Computed values

Ru0.25Ag0.75 (P6_3/mmc, #194), random alloy; DFT (r2SCAN); mean atomic volume: 16.5 A^3/atom
ScGe0.233Ga0.767 (Cmcm), random alloy; DFT (r2SCAN); mean atomic volume: 19.7 A^3/atom
Y0.75In1.25O3 (Ia-3, #206), random alloy; DFT (r2SCAN); mean atomic volume: 13.8 A^3/atom
YV0.5Co0.5O3 (Pnma, #62), random alloy; r2SCAN+U; mean atomic volume: 11.0 A^3/atom
orthorhombic InSc2O (Cmcm, #63); DFT (r2SCAN); mean atomic volume: 17.5 A^3/atom
Ba2Mg0.75Zn0.25TeO6 (Fm-3m), random alloy; DFT (r2SCAN); mean atomic volume: 13.5 A^3/atom
CaVScO4 (P2_1/c, #14), random alloy; r2SCAN+U; mean atomic volume: 11.2 A^3/atom
Cr2Ga0.25Al0.75C (P6_3/mmc, #194), random alloy; DFT (r2SCAN); mean atomic volume: 11.3 A^3/atom
Cr0.5Zn0.5Pt3 (Pm-3m, #221), random alloy; DFT (r2SCAN); mean atomic volume: 14.8 A^3/atom
TeO1.875S0.125 (P4_12_12, #92), random alloy; DFT (r2SCAN); mean atomic volume: 16.0 A^3/atom
orthorhombic ReUC2 (Pnma, #62); DFT (r2SCAN); mean atomic volume: 12.3 A^3/atom
MoS1.5Te0.5 (P6_3/mmc, #194), random alloy; r2SCAN+rVV10; mean atomic volume: 20.4 A^3/atom
orthorhombic MoK2OCl5 (Pnma, #62); r2SCAN+rVV10; mean atomic volume: 24.2 A^3/atom [experimental value: volume = 25.21 Å³/atom (diffraction)]
hexagonal Cu9Mn3La2P7 (P-6, #174); DFT (r2SCAN); mean atomic volume: 14.8 A^3/atom [experimental value: volume = 14.97 Å³/atom (173 K, diffraction)]
Pb0.743Cd0.257Se (Fm-3m), random alloy; r2SCAN+rVV10; mean atomic volume: 27.3 A^3/atom
MgTi0.5Ge0.5O3 (R-3, #148), random alloy; DFT (r2SCAN); mean atomic volume: 10.0 A^3/atom
monoclinic WSn2O5 (P2_1/c, #14); r2SCAN+rVV10; mean atomic volume: 16.4 A^3/atom
monoclinic SrSHCl (C2/m, #12); r2SCAN+rVV10; mean atomic volume: 25.6 A^3/atom
tetragonal GaSr2 (I4/mmm, #139); r2SCAN+rVV10; mean atomic volume: 36.7 A^3/atom
triclinic Mo2Cu3O9 (P-1, #2); DFT (r2SCAN); mean atomic volume: 13.4 A^3/atom [experimental value: Mo2Cu3O9 (Pna21): volume = 13.74 Å³/atom (diffraction)]
LaV0.5Co0.5O3 (Pnma, #62), random alloy; r2SCAN+U; mean atomic volume: 12.2 A^3/atom
Sc2Te0.75S2.25 (Fddd, #70), random alloy; r2SCAN+rVV10; mean atomic volume: 23.1 A^3/atom
Nb2GaC MAX phase (P63/mmc); DFT (r2SCAN); mean atomic volume: 14.4 A^3/atom
CoMn4O8 (C2/m); DFT (r2SCAN); mean atomic volume: 10.8 A^3/atom
Ga1.75Ag0.25O3 (C2/m), random alloy; DFT (r2SCAN); mean atomic volume: 10.8 A^3/atom
SrZr0.125Sn0.875O3 (Pnma, #62), random alloy; DFT (r2SCAN); mean atomic volume: 13.3 A^3/atom
YV0.625Al0.375O3 (Pnma, #62), random alloy; r2SCAN+U; mean atomic volume: 10.9 A^3/atom
AgAlSSe (I-42d, #122), random alloy; DFT (r2SCAN); mean atomic volume: 22.8 A^3/atom
Mo0.75Mn0.25Te2 (P63/mmc), random alloy; r2SCAN+rVV10; mean atomic volume: 26.0 A^3/atom
monoclinic Ir7Ga5Ba20O44 (Pm, #6); DFT (r2SCAN); mean atomic volume: 16.1 A^3/atom
Sr0.5Ba0.5WO4 (I4_1/a, #88), random alloy; DFT (r2SCAN); mean atomic volume: 15.7 A^3/atom
Hf0.733Sm0.267N (Fm-3m, #225), random alloy; DFT (r2SCAN); mean atomic volume: 12.6 A^3/atom